Computed values

Calculations on N4TiV2Zr in P3m1 (with the lattice vectors of TiNbV2N4) with DFT-r2SCAN yield a resistivity at 300 K of 62.0 μΩ cm.
With DFT-PBEsol, we obtain for H6OsTh in R-3m (under 6 GPa) a lowest optical phonon at the zone centre (negative if imaginary) of 86.89 cm⁻¹, a mean electronic relative permittivity of 10.16, a long-wavelength refractive index (mean over directions) of 3.187 and a birefringence (extraordinary less ordinary index) of -0.017.
Calculations on Ag4Mg3Sc in P4/mmm with DFT-HSE06 yield a calculated band gap of 0.00 eV.
With MACE-MPA-0 (machine-learned potential), we obtain for L12 MnNi3 in Pm-3m ((001) plane strained biaxially by -0.8%) (remark: without LO-TO splitting) a top optical phonon of 269 cm⁻¹.
Calculations on Ge2HfO8Sn in Cm with DFT-PBEsol yield a transverse speed of sound in a polycrystal of 3.099 km/s and an elastic Debye temperature of 450.7 K.
Calculations on InMo2O8Sc in P-3m1 with DFT-r2SCAN yield a hole mass (harmonic mean over directions) of 1.624 m_e.
Calculations on RuRh2Ag in P4/mmm with DFT-HSE06 (remark: doubtful: it includes the strain energy of another functional's geometry) yield an energy of formation of 0.15 eV per atom.
With DFT-HSE06, we obtain for AlNbO4 in F-43m (with the lattice vectors of AlVO4) a calculated smallest direct gap of 6.706 eV.
Calculations on Mo2TaZr in Fm-3m with DFT-PBEsol yield a volume of 17.1 Å³ per atom.
With r²SCAN+D3(BJ), we obtain for CuLuO2 in P63/mmc an energy of formation of -2.58 eV per atom.
Calculations on AsIn2Sb in C2/m with rev-vdW-DF2 yield a density of states within about 0.4 eV of the Fermi level of 0.496 states/eV per atom.
With BLYP, we obtain for w-BN in P63mc (-2.4% uniaxial strain along [1-100]) a volume of 6.0 Å³ per atom. In experiments on unstrained BN (F-43m), the volume is 5.91 Å³/atom (diffraction).
With HSEsol, we obtain for AuNiTi2 in P4mm ((100) plane strained biaxially by -2.4%) a volume of 14.3 Å³ per atom.
With DFT-PBEsol, we obtain for Br2Cl2Cs2Pt in Pmm2 (under biaxial strain of -3% in the (001) plane, other dimensions fixed) a lowest optical phonon at the zone centre (negative if imaginary) of 53.31 cm⁻¹, a mean electronic relative permittivity of 3.016 and a long-wavelength refractive index (mean over directions) of 1.737.
Calculations on CdGaAsSe in R3m with DFT-r2SCAN yield a hole mass (harmonic mean over directions) of 0.108 m_e.
With DFT-PBEsol, we obtain for CdPd3 in Pm-3m (remark: doubtful) a mean Fermi velocity of 3.371 10⁵ m/s.
Calculations on Cd4STe4Zn in R3m (under biaxial strain of -1.5% in the (11-20) plane, other dimensions fixed) with DFT-r2SCAN yield an energy relative to the unstrained cell of 4.752 meV/atom and a mean in-plane stress, positive in tension of -1.645 GPa.
Calculations on Ba3Ga2O6 in I4/mmm with DFT-r2SCAN (remark: without LO-TO splitting) yield a top optical phonon of 600 cm⁻¹.
With DFT-PBEsol, we obtain for GaO4Ta in Cmmm a bulk modulus of 206 GPa.
With DFT-PBEsol, we obtain for Cs2PuCl6 in P-3m1 (+2.4% biaxial strain in the (11-20) plane) (remark: without LO-TO splitting) a top optical phonon of 287 cm⁻¹.
Calculations on BiLaRb2S3Te in Pm with DFT-r2SCAN yield a mean electronic relative permittivity of 5.832 and a long-wavelength refractive index (mean over directions) of 2.415.
Calculations on CGaLuO in R-3m with DFT-r2SCAN yield an energy of formation of -1.58 eV per atom.
Calculations on YCo4Ga in F-43m (-2% uniaxial strain along [001]) with AM05 yield a density of states within about 0.2 eV of the Fermi level of 1.461 states/eV per atom, a spin polarisation near the Fermi level of -62.36 % and a largest spin moment on one atom of 1.233 μB. In the lab, unstrained YCo4Ga (alloy, P6/mmm) shows an ordered moment of 0.9 μB (for Co, 293 K, neutron powder diffraction).
With BLYP, we obtain for spinel CdIn2O4 in Fd-3m a calculated smallest direct gap of 1.221 eV.